{"compound": "Nb2WCo4Ag", "space_group": "Pmmm", "system": "+1.5% axial strain in the [100] direction", "method": "PET-OMat-S (machine-learned potential)", "mean atomic volume [A^3/atom]": 14}
{"compound": "CoNi", "space_group": "P4/nmm", "method": "DFT (r2SCAN)", "mean atomic volume [A^3/atom]": 11}
{"compound": "KPrS2", "space_group": "R-3m", "method": "DFT (PBEsol)", "mean atomic volume [A^3/atom]": 27, "experimental value": "volume = 27.77 Å³/atom (302 K, diffraction)"}
{"compound": "MgTe", "space_group": "P4_2/mnm", "method": "PET-OMat-S (machine-learned potential)", "mean atomic volume [A^3/atom]": 36, "experimental value": "MgTe (P63mc): volume = 32.42 Å³/atom (diffraction)"}
{"compound": "SiGeSb2Se6", "space_group": "R3", "method": "r2SCAN+D3(BJ)", "mean atomic volume [A^3/atom]": 27}
{"compound": "LaNi2S4", "space_group": "I4_1/a", "system": "ferromagnetic", "method": "DFT (PBEsol)", "mean atomic volume [A^3/atom]": 19}
{"compound": "SrMg2Pt", "space_group": "Cmcm", "method": "PET-OMat-S (machine-learned potential)", "mean atomic volume [A^3/atom]": 25}
{"compound": "Ba4Cu2Au", "space_group": "P1", "system": "chemically ordered, Cm", "method": "SevenNet-l3i5 (machine-learned potential)", "mean atomic volume [A^3/atom]": 43}
{"compound": "Ti3O", "space_group": "R32", "method": "DFT (PBEsol)", "mean atomic volume [A^3/atom]": 13, "experimental value": "Ti3O (P-31c): volume = 13.72 Å³/atom (diffraction)"}
{"compound": "NaCrSe2", "space_group": "R-3m", "method": "WC", "mean atomic volume [A^3/atom]": 20, "experimental value": "volume = 20.34 Å³/atom (4 K, diffraction)"}
{"compound": "hexagonal HgO", "method": "rev-vdW-DF2", "mean atomic volume [A^3/atom]": 17, "experimental value": "HgO (Imm2): volume = 16.13 Å³/atom (diffraction)"}
{"compound": "VFeCoAg", "space_group": "Pmmm", "method": "DFT-LDA", "remark": "doubtful", "mean atomic volume [A^3/atom]": 12}
{"compound": "GeSnTe2", "space_group": "P4/mmm", "method": "SevenNet-l3i5 (machine-learned potential)", "mean atomic volume [A^3/atom]": 30}
{"compound": "LiSbS2", "space_group": "Pnma", "method": "rev-vdW-DF2", "remark": "doubtful: two programs disagree under rev-vdW-DF2", "mean atomic volume [A^3/atom]": 22}
{"compound": "Nb2Sn3S2Se8", "space_group": "P3m1", "method": "r2SCAN+rVV10", "mean atomic volume [A^3/atom]": 24}
{"compound": "Sr2Cu2O5", "space_group": "Pbam", "method": "DFT (r2SCAN)", "mean atomic volume [A^3/atom]": 12}
{"compound": "ZrAgSn", "space_group": "P-62m", "method": "DFT (PBEsol)", "mean atomic volume [A^3/atom]": 20}
{"compound": "CrIn2Se2S2", "space_group": "Imma", "system": "no spin", "method": "DFT (PBEsol)", "mean atomic volume [A^3/atom]": 22}
{"compound": "Hf4ZrS6Se4", "space_group": "P3m1", "method": "HSE06+D3", "mean atomic volume [A^3/atom]": 24}
{"compound": "Pb2SnO4", "space_group": "I4/mmm", "system": "under 3 GPa", "method": "DFT (PBEsol)", "mean atomic volume [A^3/atom]": 15}
{"compound": "In2Au4SbBi", "space_group": "Cccm", "method": "DFT (PBEsol)", "mean atomic volume [A^3/atom]": 23}
{"compound": "K2UF6", "space_group": "P-62m", "method": "HISS", "mean atomic volume [A^3/atom]": 15, "experimental value": "volume = 15.49 Å³/atom (diffraction)"}
{"compound": "Pb2CdSnS4", "space_group": "P4mm", "system": "+1.5% biaxial strain parallel to (001)", "method": "WC", "mean atomic volume [A^3/atom]": 25}
{"compound": "Ni2CuSe6", "space_group": "C2/m", "system": "-2% uniaxial strain along [010]", "method": "DFT (r2SCAN)", "remark": "doubtful: it relaxed to a cell whose proportions differ from the given one's by over 8%", "mean atomic volume [A^3/atom]": 19}
{"compound": "PbSn4Te5", "space_group": "R-3m", "method": "DFT (r2SCAN)", "mean atomic volume [A^3/atom]": 33}
{"compound": "Co2CrGaO6", "space_group": "R3", "system": "+0.8% biaxial strain parallel to (0001)", "method": "DFT (PBEsol)", "mean atomic volume [A^3/atom]": 9}
{"compound": "kyanite (Al2SiO5)", "space_group": "P-1", "system": "-3.6% biaxial strain parallel to (100)", "method": "rigid-ion Morse (force field)", "mean atomic volume [A^3/atom]": 9, "experimental value": "unstrained Al2SiO5 (P-1): volume = 9.17 Å³/atom (diffraction)"}
{"compound": "Ca2LaCuSe4", "space_group": "Cmmm", "method": "DFT (r2SCAN)", "mean atomic volume [A^3/atom]": 25}
{"compound": "C22H14", "space_group": "P-1", "system": "at 0.5 GPa", "method": "r2SCAN+D3(BJ)", "remark": "doubtful: the cell isn't fully relaxed", "mean atomic volume [A^3/atom]": 9, "experimental value": "C22H14 (P-1) at ambient pressure: volume = 9.68 Å³/atom (293 K, diffraction)"}
{"compound": "Ti3NbC3", "space_group": "Cmcm", "method": "SOGGA", "mean atomic volume [A^3/atom]": 11}
{"compound": "SiNH6F", "space_group": "R3m", "system": "under 1 GPa", "method": "HSE06+D3", "mean atomic volume [A^3/atom]": 10}
{"compound": "Ti3GeN2", "space_group": "P63/mmc", "method": "SOGGA11", "mean atomic volume [A^3/atom]": 12}